Simulation summary

crystal, space group, case, expt., theory, volume [Å³/atom]
orthorhombic Ba2SiO4, Pnma, +1.5% biaxial strain in the (010) plane, unstrained Ba2SiO4 (Pnma): volume 15.84 Å³/atom (diffraction), r2SCAN, 16
GeSi11, Cm, +2.4% biaxial strain in the (001) plane, -, Tersoff (force field), 21
CoNiAl3, R3m, -, -, EAM (force field), 13
SbTiNbO6, P-1, -1% biaxial strain in the (001) plane, -, PET-MAD-S 1.6 (machine-learned potential), 12
SnReTe4, P-6m2, -, -, rev-vdW-DF2, 28
V2CoNiSi8, R3m, -1% biaxial strain in the (0001) plane, -, rev-vdW-DF2, 14
TaIr3O8, Cmmm, -2.25% uniaxial strain along [001], -, SevenNet-l3i5 (machine-learned potential), 11
MoSeTe, P-6m2, -, -, rev-vdW-DF2, 23
face-centered cubic platinum, -, at 15 GPa, Pt (Fm-3m) at ambient pressure: volume 15.08 Å³/atom (diffraction), EAM (force field), 14
AgIn, R-3m, -, -, PBE, 22
PtBiSb, R3, -1.5% biaxial strain in the (0001) plane, -, PET-MAD-S 1.6 (machine-learned potential), 24
In3NPAs, Cm, -, -, MACE-MPA-0 (machine-learned potential), 23
Ga2NP, P-3m1, -, -, PBEsol, 13
Pb7SnS4Se4, Cmmm, -1.5% biaxial strain in the (100) plane, -, PBE, 28
ordered In0.5Ga0.5Se0.75Te0.125S0.125, Amm2, +1% uniaxial strain along [010], -, PBE, 27
LiAgIn2Te4, I-4, -, -, LDA, 31
ordered In0.5Ga0.25Al0.25Sb0.25As0.75, Cm, -1.5% uniaxial strain along [100], -, PBEsol, 27
Pd5IrGeSi2, Amm2, -3% biaxial strain in the (010) plane, -, PET-OMAD-S (machine-learned potential), 14
tetragonal calcium titanium trioxide perovskite, -, -1% uniaxial strain along [110], "unstrained CaTiO3 (I4/mcm): volume 11.76 Å³/atom (298 K, diffraction)", r2SCAN, 11
rock-salt magnesium selenide, Fm-3m, -, -, PBEsol, 20
ordered W0.5Mo0.5SSe, P-6m2, -3% biaxial strain in the (0001) plane, -, PET-OMat-S+D3(BJ) (machine-learned potential), 18
ScYO3, R-3c, at 10 GPa, -, MACE-MPA-0 (machine-learned potential), 13
In2GaP3, Imm2, -, -, PET-OMat-S (machine-learned potential), 24
hcp In, P63/mmc, -, In (I4/mmm): volume 25.49 Å³/atom (diffraction), RPBE, 29